Simulation summary

| Formula | Space group | System | Functional | Remark | Result | measured |
|---|---|---|---|---|---|---|
| C(1 1 1) surface | Fd3̄m, No. 227 | 8.2 Å thick hydrogen-passivated film | PBEsol | - | calculated direct gap E_g,dir 2.856 eV | bulk C (diamond, Fd-3m): smallest direct gap 7.3 eV |
| SnGaNi | F4̄3m, No. 216 | neutral oxygen in an interstitial position, cell size N_atoms = 24 | r²SCAN+rVV10 | - | density of states within about 0.4 eV of the Fermi energy 0.385 states/eV per atom | - |
| PtSn₄S₈Se₂ | Cm, No. 8 | - | HSE06+D3(BJ) | - | calculated widest DOS gap near the Fermi level E_F 1.929 eV; calculated occupied-unoccupied gap 1.929 eV | - |
| CrTiHf₂N₄ | I4̄m2, No. 119 | - | SevenNet-0 (machine-learned potential) | - | bulk modulus K 283 GPa | - |
| Bi₂InPd₆(101̄0) surface | P6̄2m, No. 189 | 6.5 Å thin film | HSE06 | doubtful: it includes the strain energy of another functional's geometry | E_surf 1.0 J/m^2 | - |
| CdMgS₂(0 1 0) surface | Pna2₁, No. 33 | 12.2 Å thin film | PBEsol | - | CBM depth below vacuum 3.9 eV | - |
| Ba2Cu2BiS5 | C2/m | (010) surface, 8.1 Å film | EV93 | - | density of states within about 0.2 eV of the Fermi energy 0.525 states/eV per atom | - |
| Sr3CoC3N3 | P63/m | - | r²SCAN+rVV10 | - | volume 17 Å^3/atom | - |
| TlLa₂NaS₄ | P2/m, No. 10 | - | PBEsol | - | mass density 4.908 g cm⁻³; mean nearest-neighbour (NN) spacing 2.924 Å; unit cell dimension a 7.308 Å; unit cell dimension b 4.215 Å; lattice parameter c 7.379 Å; interaxial angle β in the conventional cell 109.4 ° | - |
| GaPdRhTi | I4̄m2, No. 119 | - | r²SCAN | - | unit cell dimension a 3.983 Å; lattice parameter c 7.250 Å | - |
| Sn₂Mg₂PAs₃ | C2, No. 5 | tellurium atom occupying a phosphorus lattice site, site fraction 1/4 | PBEsol | doubtful | substitution energy 0.5 eV | - |
| AlPd₆Ba₂Sb(112̄0) surface | R3̄m, No. 166 | 13.7 Å thin film | r²SCAN | doubtful: the cells may differ in a second way, such as a distortion that only some of them made, so their differences needn't come from the stated change | E_surf 0.9 J/m^2 | - |
| Ga₄Ni₄RuFe₃Mn₄ | P4̄3m, No. 215 | - | HSE06 | - | net magnetic moment μ 1.6 μ_B/atom | - |
| Rh₆Sc₂B(1 1 1) surface | Fm3̄m, No. 225 | 9.1 Å thin film | r²SCAN+SOC | - | work function Φ 4.6 eV | - |
| Sn₂MgO₃ | Pmmn, No. 59 | 2D sheet, 1-layer | r²SCAN+rVV10 | - | calculated E_gap 2.9 eV | - |
| Cd₆SSe₅ | P31m, No. 157 | - | HISS+SOC | - | calculated widest DOS gap near the Fermi level E_F 1.928 eV; calculated occupied-unoccupied gap 1.928 eV | - |
| KMnF2Cl2 | C2/m | neutral F vacancy, 24-atom cell | r²SCAN | not the ground state | average outward displacement of the defect's nearest neighbors 0.338 Å; maximum host-atom displacement 0.475 Å | - |
| Nb₂TaSi₂(1 0 0) surface | P4/mbm, No. 127 | 13.4 Å thin film | optB88-vdW | doubtful: it includes the strain energy of another functional's geometry | E_surf 2.5 J/m^2 | - |
| SnGa₂Au₂ | P6₃/mmc, No. 194 | aluminum atom occupying a gallium lattice site, site fraction 1/12 | r²SCAN+SOC | - | density of states within about 0.4 eV of the Fermi energy 0.287 states/eV per atom | - |
| CrPd2O6 | - | neutral O vacancy (next to 1 Cr and 2 Pd) in a sheet, 27-atom cell | HSEsol | doubtful: the run may have ended in a false, metastable or unconverged electronic or spin state | CBM depth below vacuum 7.2 eV | - |
| Li₂TeS₃(0 1 0) surface | P2₁/c, No. 14 | 5.7 Å thin film | HSE06 | - | calculated direct gap E_g,dir 2.316 eV | bulk Li2TeS3 (P21/c): band gap 1.95 eV (powder, diffuse reflectance) |
| Pd₂PtHf(1 0 0) surface | I4/mmm, No. 139 | 9.9 Å thin film | HSE12s | doubtful: it includes the strain energy of another functional's geometry | E_surf 1.9 J/m^2 | - |
| CdSiSb₂ | I4̄2d, No. 122 | - | PBEsol | - | calculated direct gap E_g,dir 0.221 eV | - |
| SnMn₂MgO₆ | R3, No. 146 | - | HSE06 | doubtful | calculated widest DOS gap near the Fermi level E_F 1.286 eV | - |
| Ba3IrO6 | C2/m | (010) surface, 12.0 Å film | HISS | not the ground state | calculated E_gap 2.5 eV | - |
| CeTi2O6 | P-31m | (10-11) surface, 13.0 Å film | PBEsol | - | IP 7.1 eV | - |
| AlGaBa | P4/nmm, No. 129 | indium atom occupying a gallium lattice site, site fraction 1/8 | r²SCAN | - | calculated occupied-unoccupied gap 0.000 eV | - |
| pyrite-type ZnO₂ | - | lead atom occupying a zinc lattice site, site fraction 1/16 | PBEsol | - | substitution energy 1.8 eV | - |
| Ga₂Mn₃Tb₃Si | P31m, No. 157 | aluminum atom occupying a gallium lattice site, site fraction 1/6 | PET-OMat-S (machine-learned potential) | - | substitution energy 0.6 eV | - |
| CuAsO₄ | I4̄, No. 82 | neutral hydrogen in an interstitial position, 24-atom host supercell, chemical potentials taken from the elemental phases | HSE06 | - | defect formation enthalpy ΔH_f -2.3 eV | - |
| TiCu2Al | P4mm | neutral Al vacancy (site 2 of 3), 48-atom cell, from the pure elements | PBEsol | doubtful | defect formation enthalpy ΔH_f 0.6 eV | - |
| KAuSe | Cmcm | (010) surface, 12.2 Å film | PBEsol | - | IP 4.4 eV | - |